Simulation summary

| formula | space group | case | theory | remark | result | experimental value |
|---|---|---|---|---|---|---|
| hexagonal Zn2Ag3La | P6/mmm | La(i) (q = 0) defect, 36-atom simulation cell, with respect to the elemental phases | DFT-LDA | doubtful: it includes the strain energy of another functional's geometry | formation energy 0.87 eV | - |
| trigonal Sn2Pb4S3Te3 | P3m1 | Sn(i) (q = 0) defect, 48-atom simulation cell, with respect to the elemental phases | LAK | doubtful: it includes the strain energy of another functional's geometry | formation energy 3.11 eV | - |
| BaB2SnO6 | R-3 | V substituting for Sn, 1 in 4 | DFT (r2SCAN) | - | net spin moment of the cell 0.999 μB; largest spin moment on one atom 1.003 μB | - |
| AlTaNbW5 | Pm | - | DFT (r2SCAN) | - | transverse speed of sound in a polycrystal 2.587 km/s; elastic Debye temperature 340.5 K | - |
| orthorhombic InAsO4 | Cmcm | Pb(In) defect, 1-in-8 replacement | DFT (PBEsol) | - | substitution energy 2.23 eV | - |
| Ag2SiTe3 | P21/c | (010) surface, 7.3 Å film | DFT (PBEsol) | - | surface energy 0.23 J/m² | - |
| Rh4RuHf5 | - | slab cut parallel to the (110) plane, thickness of about 9 Å, with substitution of the outermost Rh by Cu | SOGGA | - | work function 3.96 eV | - |
| orthorhombic AlGa4Sb5 | F222 | Si(Sb) defect (site 3 of 3), 1-in-15 replacement | PET-OMAD-S (machine-learned potential) | - | substitution energy 0.41 eV | - |
| Pd3V2S8 | P-3m1 | - | rVV10 | - | lowest optical phonon at the zone centre (negative if imaginary) 73.52 cm⁻¹ | - |
| monoclinic NiMnSe4 | C2/m | - | r2SCAN+rVV10 | doubtful: it includes the strain energy of another functional's geometry | formation energy -0.47 eV per atom | - |
| HfGeO4 | I41/a | Zn substituting for Ge, 1 in 4 | DFT (r2SCAN) | - | lattice constant a 4.912 Å; lattice constant c 10.45 Å; mean distance from the doped site to its 4 nearest neighbours 1.912 Å; change in volume per atom 1.718 % | - |
| hexagonal AuCuO2 | P6_3/mmc | (10-10) surface plane, 12.9 Å thin film | optPBE-vdW | - | theoretical band gap 0.00 eV | - |
| cubic perovskite TaKO3 | - | Cr(Ta) defect, Cr doping level: 12.5% | DFT (r2SCAN) | - | lattice constant a 3.985 Å; mean distance from the doped site to its 6 nearest neighbours 1.935 Å; change in volume per atom -0.826 % | - |
| Sc4SiPS2 | - | slab cut parallel to the (100) plane, thickness of about 10 Å, with substitution of the outermost Sc by Lu | DFT (PBEsol) | - | mean distance to the nearest neighbour 2.596 Å; height between the outermost atoms 8.476 Å; distance from a replaced site to the nearest atom of the rest of the film 2.573 Å | - |
| hexagonal Al3Ag2Sr | P6/mmm | Cu(Ag) defect, 1-in-12 replacement | hybrid DFT (HSE06) | - | substitution energy 0.00 eV | - |
| monoclinic As4O2Se3S | Cm | - | SevenNet-0+D3(BJ) (machine-learned potential) | - | highest zone-centre vibration of the computed cell 604.3 cm⁻¹ | - |
| orthorhombic Rh2CaB2 | Fddd | (010) surface plane, 4.6 Å thin film | hybrid DFT (HSE06) | - | density of states within about 0.2 eV of the Fermi level 0.320 states/eV per atom | - |
| orthorhombic perovskite TiBaO3 | - | Lu(Ba) defect, Lu doping level: 25% | DFT (r2SCAN) | - | lattice constant a 3.932 Å; lattice constant b 5.626 Å | - |
| monoclinic Ir3Y | C2/m | (100) surface plane, 8.6 Å thin film | DFT (PBEsol) | - | density of states within about 0.2 eV of the Fermi level 0.985 states/eV per atom | - |
| orthorhombic Nb6TaHf | Amm2 | - | hybrid DFT (HSE06) | - | density of states within about 0.4 eV of the Fermi level 1.115 states/eV per atom | - |
| HfSe2 | R-3m | sheet, 1 layer | HSE06+D3 | - | cleavage energy 0.22 J/m² | - |
| orthorhombic WV2Si6 | C222 | neutral vanadium-on-Si antisite (10-fold site), 36-atom host supercell | DFT (r2SCAN) | - | mean outward shift of the defect site's first shell of neighbours 0.004 Å; largest shift of a host atom 0.048 Å | - |
| monoclinic Mo2SeTe3 | Pm | - | PET-OMat-S (machine-learned potential) | doubtful: it includes the strain energy of another functional's geometry | formation energy -0.35 eV per atom | - |
| monoclinic Ga2Sc2GeO8 | C2/m | Ge(Ga) (q = 0) defect, 26-atom host supercell | hybrid DFT (HSE06) | - | theoretical widest gap near the Fermi level 3.808 eV; theoretical gap between filled and empty levels 0.000 eV | - |
| AgAl | - | (100) film, about 9 Å thick ({110} on the underlying cubic axes), with In for the outermost Al | DFT (r2SCAN) | - | work function 4.13 eV | - |
| hexagonal MoTe2 | P-6m2 | - | r2SCAN+rVV10 | - | volume 28.3 Å³ per atom | MoTe2 (P63/mmc): volume = 24.96 Å³/atom (diffraction) |
| NiAs-type CuSn | P6_3/mmc | - | DFT (r2SCAN) | - | lattice constant a 4.144 Å; lattice constant c 5.004 Å | a = 4.198, c = 5.096 Å (NiAs type) |
| monoclinic Fe4TeSe3S4 | Cm | - | DFT (PBEsol) | - | volume 15.3 Å³ per atom | - |
| BaScSn | P4/nmm | (100) surface, 7.4 Å film | r2SCAN+rVV10 | - | work function 3.08 eV | - |
| tetragonal Sr2Cs2AsSb | P4mm | Va(Cs) (q = 0) defect (14-fold site), 24-atom host supercell | hybrid DFT (HSE06) | doubtful: the k-mesh, or the interpolation on it, may be too coarse | theoretical widest gap near the Fermi level 1.526 eV | - |
| orthorhombic AlZn2PdPt2Ti3 | Amm2 | (010) surface plane, 19.3 Å thin film | HISS | - | theoretical band gap 0.00 eV | - |
| tetragonal Al2CuCr | P4/mmm | Mn(Cr) defect, 1-in-8 replacement | DFT (r2SCAN) | doubtful | net spin moment of the cell 21.85 μB | - |